Calculations on WC-type NbN [P-6m2] (+4.5% shear strain between [0001] and [11-20]) with HSE06 yield a density of electronic states g(E) within roughly 0.2 eV on either side of the Fermi level of 0.027 states/eV per atom.
With HSE06, we obtain for Ga2TiTa5C2 [Amm2, #38] a density of electronic states g(E) within roughly 0.2 eV on either side of the Fermi level of 0.341 states/eV per atom.
Calculations on Ru3UB2 [P6/mmm, #191] with LDA yield a density of electronic states g(E) within roughly 0.2 eV on either side of the Fermi level of 0.745 states/eV per atom, an electron spin polarization in an energy window around EF of 14.56 % and a largest local magnetic moment (spin contribution) of 1.273 μ_B.
Calculations on Pd3TeSe5 [R3, #146] with r2SCAN-L yield an average volume per atom of 21.6 Å3/atom.
Experimentally, C12H8N4O2 (C2/m) has a volume of 9.90 Å³/atom (173 K, diffraction). Calculations on C12H8N4O2 [C2/m] with HSE06+D3(BJ) yield an average volume per atom of 9.7 Å3/atom.
Measurements on unstrained Fe (fcc, Fm-3m) find an ordered moment of 0.7 μB (for Fe, metastable fcc phase). With PBEsol, we obtain for Fe [Fm-3m, #225] (+1.5% strain along [111], no Poisson relaxation) (remark: doubtful) a largest local magnetic moment (spin contribution) of 0.449 μ_B and an E_strain of 4.094 meV/atom.
Calculations on AlIn5P6 [Pm, #6] ((010)-plane biaxial strain: +1.5%) with PBE0-1/3 yield a theoretical bandgap of 2.64 eV.
Calculations on AlB2-type CrB2 [P6/mmm, #191] ((0001)-plane biaxial strain: -1%) with AM05 (remark: doubtful) yield an E_strain of 2.631 meV/atom and a direction-averaged in-plane stress σip (positive for tension) of -6.003 GPa.
With PBEsol, we obtain for NiFeHfSi2 [I-4m2, #119] an elastic stiffness coefficient c33 of 335.9 GPa, an elastic stiffness coefficient c44 of 111.7 GPa, a Voigt-Reuss-Hill Poisson ratio ν_VRH of 0.278, a polycrystalline longitudinal elastic wave velocity vl of 6.198 km s⁻¹, a transverse sound velocity vt of the polycrystalline aggregate of 3.436 km s⁻¹ and a Debye characteristic temperature from elastic data of 482.7 K.
With PBEsol, we obtain for CdH2F4 [Fddd, #70] a formation energy per atom of -1.90 eV/atom.
With PBEsol, we obtain for Cd2Pb3Se5 [R-3m, #166] a formation energy per atom of -0.51 eV/atom.
With PET-MAD-S 1.6 (machine-learned potential), we obtain for PbSi5C3Ge3 [P3m1, #156] a formation energy per atom of 0.27 eV/atom.
With EAM (force field), we obtain for Co7Ag [P-6m2] (remark: without LO-TO splitting) a top zone-centre optical mode of 296 1/cm.
With PBEsol, we obtain for Al6ZnMgEu2 [C222, #21] ((100)-plane biaxial strain: +3%) a unit-cell edge length a of 5.955 Å, a b-axis length of 11.70 Å, a c-axis lattice parameter of 6.232 Å, a calculated density of 4.251 g/cc, a nearest-neighbor distance averaged over all atoms of 2.760 Å and a minimum distance from Zn to its nearest neighbors of 2.629 Å.
Calculations on FeSr2AsO6 [I4/m, #87] (ferromagnetic (110) planes stacked antiferromagnetically) with r2SCAN yield a largest local magnetic moment (spin contribution) of 4.022 μ_B and a median optical transition energy of 6.622 eV.
With LAK, we obtain for RhCuCs2F6 [Fm-3m, #225] a formation energy per atom of -2.46 eV/atom.
Calculations on tetragonal WBaO4 ((001)-plane biaxial strain: -2.25%) with r2SCAN yield a lattice strain Δd/d0 of the (001) planes of 2.441 %.
Calculations on RuMoNb2 [P4/mmm, #123] with r2SCAN yield a density of electronic states g(E) within roughly 0.2 eV on either side of the Fermi level of 0.418 states/eV per atom, a Hill-averaged shear modulus GH of 98.95 GPa, a Young's modulus E in the Hill approximation of 260.8 GPa, an elastic stiffness coefficient c11 of 423.0 GPa, an elastic stiffness coefficient c12 of 155.7 GPa and an elastic stiffness coefficient c13 of 139.7 GPa.
With r2SCAN+SOC, we obtain for ZnPb3Se2Te2 [Pmm2, #25] an average volume per atom of 31.4 Å3/atom.
Calculations on Sc3CoPt2 [P4/mmm] (+1.5% biaxial strain in the (001) plane) with OFR2 (remark: doubtful) yield a magnetic moment per atom of 0.14 μB/atom.
With HSE06+D3(BJ), we obtain for C5H10N10O2 [P-1, #2] a theoretical bandgap of 4.78 eV.
With TASK, we obtain for CaPtP6 [C2/m] (remark: doubtful) an effective mass of electrons of 0.46 m0.
Calculations on La4SeS3O4 [Cm, #8] with PBEsol+D3 yield a theoretical minimum direct energy gap of 1.707 eV.
Calculations on Ag8Hf [I4/mmm, #139] with vdW-DF-cx yield a density of electronic states g(E) within roughly 0.2 eV on either side of the Fermi level of 0.553 states/eV per atom.